Within DFT-PBE, orthorhombic aluminium antimonide (space group Pmmn, no. 59) is found to have a distance from aluminum to the furthest atom in its first coordination sphere of 2.916 Å. NiZnSn2 (space group P-3m1) was studied in DFT-PBEsol, where its atomic volume equals 18.7 Å3/atom. tetragonal Ti$_2$Rh$_5$Cu$_2$Al$_5$ (space group P4mm, no. 99) was studied in DFT-PBEsol, where its formation enthalpy equals -0.78 eV/atom. Within GFN1-xTB (tight binding), tetragonal Pb4SeSTe2 (space group P4/mmm) is found to have an elastic stiffness c44 of 14.86 GPa and a ν$_H$ of 0.297. monoclinic Hf$_2$GeSiO$_8$ (space group Pm, no. 6) (applied [001]–[010] shear of +1.5%) was studied in DFT-PBEsol, where its mean distance to the closest neighbouring atom equals 1.897 Å, its shortest Ge–X distance (X in the first shell) equals 1.885 Å and its distance from germanium to the furthest atom in its first coordination sphere equals 1.979 Å. Within PBE+D3(BJ), trigonal GaAlP$_2$ (space group P3m1, no. 156) is found to have an atomic volume of 20.3 Å3/atom. Within DFT (r2SCAN), CuCr2S4 (space group Fd-3m) (at 1.5 GPa) is found to have a D(E) averaged from about 0.4 eV below to about 0.4 eV above E$_F$ of 0.344 states/eV per atom, a spin polarization near E$_F$ of 68.66 % and a maximum local spin moment of 2.936 Bohr magnetons. Within PET-MAD-S 1.6 (machine-learned potential), orthorhombic Hf$_2$TiNbN$_4$ (space group Imma, no. 74) (Imma-ordered, unlike-pair fraction 46%) is found to have a formation enthalpy of -1.74 eV/atom. Within DFT-PBEsol, monoclinic TiWO$_5$ (space group Pm, no. 6) is found to have a formation enthalpy of -2.50 eV/atom. Within DFT-PBE, a sheet of WSe2 is found to have a formation enthalpy of -0.46 eV/atom. Measurements on unstrained CoCl2 (R-3m) find a volume of 21.09 Å³/atom (diffraction). CdCl2-type cobaltous chloride (space group R-3m, no. 166) (-1.5% (0001) biaxial strain) was studied in rev-vdW-DF2, where its atomic volume equals 19.5 Å3/atom. monoclinic In$_2$AuSb$_3$ (space group Cm, no. 8) (Cm ordering) was studied in DFT-PBEsol, where its formation enthalpy equals 0.05 eV/atom. When TaN (P-62m) is measured, the volume is 11.34 Å³/atom (diffraction). Within DFT (LDA), hexagonal tantalum(III) nitride (space group P-62m, no. 189) is found to have an atomic volume of 10.9 Å3/atom. In the lab, unstrained MgO (Fm-3m) shows a band gap of 7.7 eV (approximate). Within GW (G₀W₀@PBE), MgO (space group Fm-3m) (-2.4% uniaxial strain along [111], other dimensions held) is found to have a calculated VBM–CBM gap of 7.81 eV. rhombohedral ScBiAl$_2$O$_6$ (space group R32, no. 155) was studied in DFT (r2SCAN), where its electron effective mass equals 0.49 m₀. Experimentally, Ni (Fm-3m) has a bulk modulus of 183 GPa (polycrystal, 293 K). gamma-nickel was studied in DFT-PBEsol, where its B$_0$ equals 231 GPa. When unstrained ScCuO2 (3-layer polytype, R-3m) is measured, the optical gap is 3.88 eV (powder, UV-vis absorption spectra). hexagonal delafossite ScCuO$_2$ (+1.6% (0001) biaxial strain) was studied in GW (G₀W₀@PBE), where its calculated minimum direct energy gap equals 3.561 eV. Within LAK, tetragonal Si$_2$C$_3$ (space group I-4m2, no. 119) (+2.4% uniaxial deformation along [001], cell otherwise fixed) is found to have a calculated VBM–CBM gap of 1.85 eV. Within optB88-vdW, La3Mg (space group Pm-3m) is found to have a formation enthalpy of -0.04 eV/atom. orthorhombic SnSiO$_4$ (space group Cmmm, no. 65) (-1% (001) biaxial strain) was studied in PBEsol+D3(BJ), where its harmonic mean of the directional hole effective masses equals 1.329 m₀. fcc metallic silver was studied in AM05, where its avg. Fermi velocity v$_F$ equals 14.12 10⁵ m/s. Experiment gives unstrained CsSnI3 (Pnma) a volume of 43.59 Å³/atom (300 K, diffraction). cubic perovskite caesium tin iodide (+2% uniaxial strain parallel to [001]) was studied in DFT (r2SCAN), where its atomic volume equals 49.4 Å3/atom. cubic CuZnH$_3$ (space group Pm-3m, no. 221) (under 6 GPa pressure) was studied in DFT-PBE, where its a-axis lattice constant equals 3.440 Å, its ρ$_{calc}$ equals 5.381 g cm⁻³, its mean distance to the closest neighbouring atom equals 1.863 Å, its shortest Zn–X distance (X in the first shell) equals 1.720 Å, its distance from zinc to the furthest atom in its first coordination sphere equals 1.720 Å and its ΔV/V equals -7.041 %. trigonal YAl$_3$Ga$_2$N$_6$ (space group P3m1, no. 156) (-3.6% (0001) biaxial strain, out-of-plane dimension fixed) was studied in DFT-PBEsol, where its lowest zone-centre optic mode frequency (negative when imaginary) equals 68.03 1/cm. Mg3CdZn2O6 (space group Cm) was studied in DFT-PBE, where its atomic volume equals 13.0 Å3/atom. HfZrTi2Se8 (space group Pm) was studied in DFT-PBEsol, where its calculated VBM–CBM gap equals 0.16 eV. Within DFT (LDA), rhombohedral Mo$_2$RhNiAl$_4$ (space group R-3m, no. 166) (under 12 GPa pressure) is found to have a D(E) averaged from about 0.2 eV below to about 0.2 eV above E$_F$ of 1.067 states/eV per atom. orthorhombic SnGeS$_2$ (space group Pmn2$_1$, no. 31) was studied in rVV10, where its ρ$_{calc}$ equals 4.407 g cm⁻³, its mean distance to the closest neighbouring atom equals 2.577 Å, its a-axis lattice constant equals 3.898 Å, its length of lattice vector b equals 11.12 Å, its cell parameter along the c axis equals 4.441 Å and its average S-site bond length (3 nearest neighbors) equals 2.597 Å. tetragonal hafnium zirconate (space group P-4m2, no. 115) was studied in PBE0@PBE, where its calculated VBM–CBM gap equals 7.00 eV. Within PET-OMat-S (machine-learned potential), tetragonal Zr$_2$GeSiO$_8$ (space group P-4m2, no. 115) (+3% (100) biaxial strain) is found to have an elastic strain energy of 14.78 meV/atom and an average in-plane stress (tensile positive) of 3.308 GPa. Within GW (G₀W₀@PBE), rhombohedral ScInN$_2$ (space group R-3m, no. 166) (+2% (0001) biaxial strain) is found to have a calculated VBM–CBM gap of 2.38 eV. Within DFT-PBEsol, monoclinic Co$_4$Cu (space group Cm, no. 8) is found to have a shortest Cu–X distance (X in the first shell) of 2.457 Å and a distance from copper to the furthest atom in its first coordination sphere of 2.488 Å.